| Compound | Space group | System | measured | Theory | Remark | Result |
|---|---|---|---|---|---|---|
| B2 CoFe | - | - | volume 11.66 Å³/atom (diffraction) | EAM (force field) | - | atomic volume 11.4 Å³ per atom |
| ThCr2Si2-type Ni2CeAs2 | - | (100)-oriented surface, 8.0 Å film | - | GGA-PBEsol | doubtful | density of states within about 0.2 eV of the Fermi energy 1.914 states/eV per atom |
| Cd2HgS2Se | P3m1 | neutral S vacancy (next to 4 Cd), 24-atom cell | - | revPBE | - | calculated widest DOS gap near the Fermi level E_F 0.630 eV; calculated E_LUMO − E_HOMO 0.630 eV |
| MgSr2B2O6 | C2/m | (100)-oriented surface, 8.0 Å film | - | r2SCAN+rVV10 | doubtful: it includes the strain energy of another functional's geometry | E_surf 1.20 J m-2 |
| ZrHfYLi | P3m1 | - | - | GGA-PBE | - | density of states within about 0.4 eV of the Fermi energy 1.075 states/eV per atom |
| galena (PbS) | Fm-3m | (001) surface, 11.8 Å film | PbS (Fm-3m): electron affinity 4.6 eV (300 K) | PW91 | - | E_vac − E_CBM 3.16 eV |
| NbTiO4 | I-4m2 | (100)-oriented surface, 5.9 Å film | - | r²SCAN | - | E_vac − E_F 3.57 eV |
| NbTaLi2O6 | R3 | - | - | GGA-PBEsol | - | lattice parameter a 5.134 Å; unit-cell edge length c 13.79 Å |
| Cu2CoTi | Pmmm | (110)-oriented surface, 6.5 Å film | - | GGA-PBE | - | average nearest-neighbour interatomic distance 2.415 Å; film thickness t from the outermost nuclear positions 4.564 Å; minimum atomic pair distance r_min 2.379 Å |
| Cs2P3 | Fmmm | K-for-Cs substitution (K_{Cs}) (10-fold site), 1 in 12 | - | GGA-PBEsol | - | lattice parameter a 9.240 Å; unit cell dimension b 9.841 Å; unit-cell edge length c 15.08 Å; mean distance between the dopant and its 10 nearest neighbours 3.473 Å; atomic volume change ΔΩ/Ω_0 -1.210 % |
| GeTiO4 | Cmmm | (100)-oriented surface, 9.6 Å film | - | GGA-PBEsol | - | average nearest-neighbour interatomic distance 1.859 Å; film thickness t from the outermost nuclear positions 8.796 Å; minimum atomic pair distance r_min 1.810 Å |
| L1₁-ordered CuPt | - | (11-20)-oriented surface, 8.2 Å film | - | WC | doubtful: it includes the strain energy of another functional's geometry | E_surf 2.27 J m-2 |
| SnGe5 | C2/m | (110)-oriented surface, 7.9 Å film, hydrogen-capped | - | DFT-LDA | - | IP 4.96 eV |
| RuNiSi4 | C2/m | (100) surface, 12.5 Å film | - | DFT-LDA | doubtful: it includes the strain energy of another functional's geometry | E_surf 1.60 J m-2 |
| Co3Fe2 | I4/mmm | - | - | DFT-LDA | - | density of states within about 0.4 eV of the Fermi energy 0.834 states/eV per atom; spin polarisation in the vicinity of the Fermi level -63.75 %; maximum spin magnetic moment on a single atom 2.822 μB |
| InNi2Ti2 | P42/mnm | (100)-oriented surface, 10.3 Å film | - | GGA-PBEsol | - | E_vac − E_F 3.87 eV |
| Nb2TaP3 | C2 | - | - | r²SCAN | - | formation energy from the elements -1.08 eV atom⁻¹ |
| GaScMgO4 | R3m | (11-20)-oriented surface, 4.9 Å film | - | SevenNet-0 (machine-learned potential) | - | E_surf 1.26 J m-2 |
| ScLuSi2O7 | C2 | neutral Si monovacancy (V_{Si}), 33-atom cell | - | r2SCAN+rVV10 | - | total spin moment m_s of the cell 4 μB; maximum spin magnetic moment on a single atom 0.930 μB |
| PdSi | P4/nmm | (001)-oriented surface, 20.1 Å film | - | GGA-PBE | - | average nearest-neighbour interatomic distance 2.466 Å; film thickness t from the outermost nuclear positions 18.28 Å; minimum atomic pair distance r_min 2.384 Å |
| RbTiPBr2 | P-6m2 | - | - | GGA-PBEsol | - | bulk elastic modulus 40 GPa |
| zinc-blende BSb | - | (110)-oriented surface, 5.6 Å film | - | GGA-PBE | - | average nearest-neighbour interatomic distance 2.258 Å; film thickness t from the outermost nuclear positions 4.173 Å; minimum atomic pair distance r_min 2.241 Å |
| NiFe5 | Cmmm | (010)-oriented surface, 3.9 Å film | - | SevenNet-0 (machine-learned potential) | - | E_surf 1.47 J m-2 |
| AlNbTiC | P-3m1 | - | - | GGA-PBEsol | - | density of states within about 0.4 eV of the Fermi energy 0.339 states/eV per atom |
| GaAlPSb | Cm | neutral Al-on-Ga antisite, under -1.5% of biaxial strain in the (10-10) plane (on the ordered crystal's own axes), 36-atom cell, from the pure elements | - | GGA-PBEsol | - | formation energy -0.04 eV |
| rock-salt BaSe | Fm-3m | (110) surface, 18.9 Å film | BaSe (cubic, Fm-3m): electron affinity 0.95 eV (298 K) | PBE+D4 | - | E_vac − E_CBM 2.24 eV |
| corundum-type In2O3 | R-3c | (0001) surface, 7.4 Å film | In2O3 (Ia-3): ionisation energy 8.15 eV | GGA-PBE | - | IP 6.59 eV |
| K5RbF6 | C2/m | - | - | GGA-PBEsol | doubtful | orientationally averaged effective hole mass (harmonic average) 3.170 m0 |
| rock-salt HfN | Fm-3m | (001) surface, 9.0 Å film | - | r²SCAN | - | density of states within about 0.2 eV of the Fermi energy 0.438 states/eV per atom |
| β-Si3N4 | P63/m | neutral Si self-interstitial (Si_{i}), 28-atom cell | undoped Si3N4 (amorphous): band gap 5.0 eV (298 K) | HSE06@PBE | - | calculated widest DOS gap near the Fermi level E_F 2.116 eV; calculated E_LUMO − E_HOMO 1.881 eV |
| MoTaS4 | P-6m2 | Te-for-S substitution (Te_{S}) (next to 3 Ta), 1 in 16 | - | r²SCAN | doubtful: it includes the strain energy of another functional's geometry | energy of substitution 1.45 eV |
| Fe2As | P4/nmm | (001) surface, 5.8 Å film | - | DFT-LDA | - | net magnetization 1.17 Bohr magnetons per atom |